[BLYP] CrB-type ZrNi: v_L = 4.95 km s⁻¹, shear wave velocity = 2.20 km s⁻¹, θ_D = 281 K [lab value: Debye temperature 270 K (CrB type)]
[revPBE] fluorite-type AuIn2: v_L = 2.77 km s⁻¹, shear wave velocity = 1.37 km s⁻¹, θ_D = 155 K [lab value: Debye temperature 187 K (CaF2 type, calorimetric, extrapolated to 0 K)]
[PBEsol] CrB-type NbB: v_L = 8.55 km s⁻¹, shear wave velocity = 5.25 km s⁻¹, θ_D = 769 K [lab value: Debye temperature 566 K (0 K)]
[LAK] carobbiite (KF): v_L = 5.11 km s⁻¹, shear wave velocity = 2.76 km s⁻¹, θ_D = 335 K [lab value: longitudinal speed of sound 4.64 km/s (at 298 K), transverse speed of sound 2.571 km/s (rock salt, 295 K, Hill average of single-crystal constants, ultrasonic pulse), Debye temperature 336 K (calorimetric, low-temperature limit)]